DFT results

The (11-20) surface of VNiF (R3m) (3.9 Å film) was studied in DFT (LDA), where its work function Φ equals 4.45 eV.

the PtRb2C2(11-20) surface (P-3m1) (8.2 Å slab) was studied in DFT (r2SCAN), where its conduction band minimum below the vacuum level equals 1.68 eV.

Within DFT (PBE), MoNbN2 (P6_3/mmc) is found to have a unit cell dimension a of 2.908 Å and a lattice parameter c of 11.46 Å.

Within optB88-vdW, CuCo (P4/mmm) is found to have a density of states within about 0.4 eV of the Fermi energy of 1.053 states/eV per atom, a spin polarization near the Fermi level of -67.33 %, a maximum site-projected spin moment of 1.591 Bohr magnetons, a Drude plasma energy ħω_p averaged over directions of 6.456 eV, an intraband plasma frequency ωp (E ∥ ab) of 6.494 eV and an unscreened plasma frequency along c of 6.379 eV.

Within DFT (LDA), calcium subnitride (R-3m) is found to have a density of states within about 0.2 eV of the Fermi energy of 0.305 states/eV per atom and an average Fermi velocity of 4.518 10⁵ m/s.

Within DFT (PBEsol), the Na3As-type trisodium antimonide(0001) surface (9.5 Å slab) is found to have a conduction band minimum below the vacuum level of 2.25 eV. In the lab, Na3Sb (P63/mmc) shows an electron affinity of 2.1 eV.

Neutral V_Pd in a sheet of Ta2PdSe5 (32-atom host supercell) was studied in DFT (PBE), where its work function Φ equals 5.10 eV.

The (101) surface of CuO (P42/mmc) (5.1 Å film) was studied in DFT (LDA), where its work function Φ equals 6.05 eV. Experimentally, CuO (tenorite, C2/c) has a work function of 5.3 eV.

Within DFT (PBEsol), neutral V_Sc in InScYN3 (Imm2) (supercell size: 30 atoms, reference: pure elements) (remark: doubtful) is found to have an energy of formation of 8.91 eV.

Within DFT (PBEsol), the AlGaS3(001) surface (C2/m) (20.6 Å slab) is found to have a conduction band minimum below the vacuum level of 5.21 eV.

grattarolaite (Fe3PO7) was studied in DFT (LDA) (remark: not the ground state), where its maximum site-projected spin moment equals 4.159 Bohr magnetons. When it is measured, the ordered moment is 4.14 μB (rhombohedral, for Fe, neutron powder diffraction).

Within DFT (r2SCAN), the α-germanium monotelluride(11-20) surface (6.3 Å slab) is found to have a conduction band minimum below the vacuum level of 4.34 eV. In the lab, GeTe (R3m) shows an electron affinity of 4.2 eV (2e+20 carriers per cm³, from Al-Al2O3-GeTe junction, tunnelling).